Mg3SiO4F2 norbergite: calculated and measured properties

Density. Calculations give 3.21 g/cm³ with r2SCAN meta-GGA, 3.23 g/cm³ with r2SCAN+rVV10 and 3.199 g/cm³ with derived from the RPA on the volume (on r2SCAN's orbitals). Measurements give 3.194 g/cm³ (norbergite, 298 K, X-ray diffraction).

Volume. Calculations give 10.42 Å³/atom with r2SCAN+rVV10, 10.51 Å³/atom with r2SCAN meta-GGA and 10.54 Å³/atom with the RPA on the volume (on r2SCAN's orbitals). Experiment gives 10.38 Å³/atom (296 K, diffraction).